Calculated properties

1. La₆In₂CO (space group Fm-3m), chlorine substitutional on carbon, 1 in 4: DFT (LDA) (remark: doubtful: it includes the strain energy of another functional's geometry) energy of substitution -2.97 eV
2. Hf₅NbIn₂(100) (space group I4/mmm), 8.7 Å film: DFT-r2SCAN work function 4.08 eV
3. Ni5SiSeS (space group Cmcm): r2SCAN+D3(BJ) mean interatomic distance between sulfur and its 4 nearest neighbouring atoms 2.183 Å
4. Hf₂RuSi₂(100) (space group P4/mbm), 9.4 Å film: DFT-r2SCAN surface energy σ 2.44 J/m^2
5. AgBGeO₄ (space group I-4), neutral boron vacancy defect, 28-atom cell, from the pure elements: vdW-DF2 (remark: doubtful: it includes the strain energy of another functional's geometry) E_f 6.34 eV
6. Ni4AgS8 (space group F-43m), (001) surface, 14.4 Å film: MS-B86bl DOS near E_F (about ±0.2 eV) 0.380 states/eV per atom
7. Rh₂Pt₇ (space group P-31m): PET-MAD-S 1.6 (machine-learned potential) (remark: without LO-TO splitting) highest-frequency Γ mode without LO–TO splitting 181 cm⁻¹
8. CaMnIrGe₂ (space group I-4m2): r2SCAN+rVV10 total magnetic moment per atom 0.57 μB/atom
9. Sc4InSnC2 (space group P-6m2), (11-20) surface, 8.3 Å film: DFT-HSE06 DOS near E_F (about ±0.2 eV) 0.282 states/eV per atom
10. Zr₃RuLiZn (space group I4/mmm): PET-OMAD-S (machine-learned potential) polycrystalline shear wave velocity 2.354 km/s, Debye temperature from elastic constants 302.7 K
11. SrBiNO5 (space group P1), Sn substituting for Bi, 1 in 4: PBEsol+D3(BJ) (remark: doubtful) theoretical largest energy gap near the Fermi level 1.039 eV
12. BaVS3 (space group Cmc21): DFT-PBEsol a 6.645 Å, unit-cell parameter b 11.40 Å, lattice parameter c 5.502 Å, crystallographic density D_x 4.535 g cm⁻³, avg. NN distance r_NN 2.452 Å, minimum distance between any two atoms 2.200 Å [experiment: a = 6.751, b = 11.485, c = 5.597 Å (orthorhombic, 100 K, synchrotron powder XRD, on the paper's own axes); BaVS3 (hexagonal, P63/mmc): density 4.28 g/cm³ (X-ray diffraction)]
13. PdZn₇ (space group Fm-3m), indium substitutional on zinc (next to 12 Zn), 1 in 28: DFT-r2SCAN DOS near E_F (about ±0.4 eV) 0.268 states/eV per atom
14. MgCd₃Te₄ (space group Pm-3m): DFT (LDA) volume 26.5 A^3/atom
15. CoAuSn₂ (space group P-3m1): PET-OMat-S (machine-learned potential) arithmetic mean of the Voigt and Reuss shear moduli 37.25 GPa, polycrystalline Young's modulus (Hill) 98.74 GPa, single-crystal elastic constant C11 132.2 GPa, single-crystal elastic constant C12 76.48 GPa, single-crystal elastic constant C13 65.11 GPa, single-crystal elastic constant C33 172.3 GPa
16. Sc₆Zn₅Sn (space group Cmmm): DFT-PBEsol (remark: without LO-TO splitting) highest-frequency Γ mode without LO–TO splitting 254 cm⁻¹